DFT results

formula, symmetry, functional, remark, atomic volume [Å³ per atom], lab value
La2Y4Sn3O2, I4/mmm, r2SCAN+rVV10, -, 25.5, -
Hg2In3P3S3Zn, "Cm, monoclinic", HSE, -, 24.9, -
CaF2, "Fm-3m, cubic", TM, -, 13.5, "volume = 13.59 Å³/atom (298 K, diffraction)"
In4Zr3, "P4/mbm, tetragonal", r²SCAN, -, 23.8, -
BeCdSe2, "Pmn21, orthorhombic", GGA-PBEsol, -, 21.7, -
AsLaNNi2, "Cmcm, orthorhombic", r²SCAN, -, 14.6, -
Al3Nb2Pt3, "Pmmn, orthorhombic", r²SCAN, -, 15.7, -
Lu2OY6, "Fm-3m, cubic", GGA-PBEsol, -, 26.5, -
NbRu3TaTi, "P4mm, tetragonal", GGA-PBEsol, -, 15.1, -
Cl6RbW, "R-3m, rhombohedral", GGA-PBEsol, -, 27.6, -
Ta3Nb3Co4Cu2, I4/mmm, HSE, "doubtful: the cells may differ in a second way, such as a distortion that only some of them made, so their differences needn't come from the stated change", 14.2, -
Ta2VMo3, R-3m, GGA-PBEsol, -, 16.1, -
AsCNbTi, "P-6m2, hexagonal", PET-MAD-S 1.6 (machine-learned potential), -, 13.8, -
CuHfNS, "R-3m, rhombohedral", r2SCAN+D3(BJ)-ATM, -, 13.9, -
Al5P4Sb, "Cm, monoclinic", GGA-PBEsol, -, 21.9, -
LaPb2Ru2Si2Y, "P-1, triclinic", HSEsol, -, 20.9, -
Al6Ga4HfTi, "I-42m, tetragonal", PET-OMAD-S (machine-learned potential), -, 17.0, -
Ba3N3Ta, "Cmcm, orthorhombic", GGA-PBEsol, -, 22.5, -
GeMoNi, "Pnma, orthorhombic", r²SCAN, -, 13.4, -
chalcopyrite GaLiTe2, -, LDA, -, 28.2, -
Ni3WZn2, "P4/mmm, tetragonal", PET-MAD-S 1.6 (machine-learned potential), -, 12.0, -
AsCaCu2P, "P3m1, trigonal", r²SCAN, -, 18.2, -
AsCs2Ga2OP, "Cm, monoclinic", r²SCAN, -, 26.0, -
B4CrMo3, "Cm, monoclinic", PET-OMat-S (machine-learned potential), -, 9.9, -